Calculated properties

With optB86b-vdW, we obtain for NbS2Br2 [C2/m] a mean atomic volume of 24.2 A^3/atom.
Calculations on orthorhombic CaCl2 [Pnnm] with DFT-r2SCAN yield a mean atomic volume of 28.1 A^3/atom. Experiment gives it a volume of 28.09 Å³/atom (diffraction).
With r2SCAN+rVV10, we obtain for TlTaO3 [Pm-3m] a mean atomic volume of 13.1 A^3/atom.
Calculations on 6R-plumbous iodide with rev-vdW-DF2 yield a mean atomic volume of 42.8 A^3/atom. Experiment gives it a volume of 41.84 Å³/atom (diffraction).
With DFT-r2SCAN, we obtain for Pt3CuAl8 [Pm-3m] a mean atomic volume of 16.8 A^3/atom.
Calculations on Pd2Zn [I4/mmm] with DFT-PBEsol yield a mean atomic volume of 14.0 A^3/atom.
Calculations on LuCoNi3P2 [Pmn2_1] with DFT-r2SCAN yield a mean atomic volume of 12.4 A^3/atom.
Calculations on SnGeO3 [R-3] with r2SCAN+rVV10 yield a mean atomic volume of 14.6 A^3/atom.
Calculations on LiBeB2N3 [C2] with DFT-PBE yield a mean atomic volume of 9.7 A^3/atom.
Calculations on Sn3P4 [P2_1/c] with DFT-r2SCAN yield a mean atomic volume of 23.9 A^3/atom.
With DFT-r2SCAN, we obtain for Mg3Co(CN)3 [P6_3/m] a mean atomic volume of 12.0 A^3/atom.
Calculations on AgPbMgF5 [P-1] with DFT-r2SCAN yield a mean atomic volume of 13.3 A^3/atom.
With r2SCAN+rVV10, we obtain for potassium tetratitanate [C2/m] a mean atomic volume of 13.1 A^3/atom.
With r2SCAN+rVV10, we obtain for Li2SnGeS4 [Fmm2] a mean atomic volume of 20.4 A^3/atom.
With HSE06+D3, we obtain for CuScTe2 [C2/m] a mean atomic volume of 23.7 A^3/atom.
With r2SCAN+rVV10, we obtain for KNb(BO3)2 [R-3] a mean atomic volume of 12.2 A^3/atom.